compound; symmetry; system; functional; calculated electronic band gap [eV]; expt.
TaIrZn; Imm2; -; optB86b-vdW; 0.00; -
zinc-blende GaSb; F-43m; +3% biaxial strain in the (110) plane, other dimensions held; GGA-PBEsol; 0.00; unstrained GaSb (zincblende, F-43m): band gap 0.7 eV (300 K)
Zn3Al; Pm-3m; lattice parameters set to AlPd3 values; HISS; 0.00; -
zinc-blende beryllium sulfide; -; +1.5% (110) biaxial strain; EV93; 3.68; unstrained BeS (F-43m): band gap 5.5 eV
AlTiSi; P-62m; -; PBEsol+DMFT; 0.00; -
InCdTlI2Br4; C2; -; DD-PBE0+SOC; 3.38; -
Al2CuZnPd4; Cmmm; -; HSE; 0.00; -
AlInS3; R3m; +1.5% (0001) biaxial strain; MS0; 2.52; -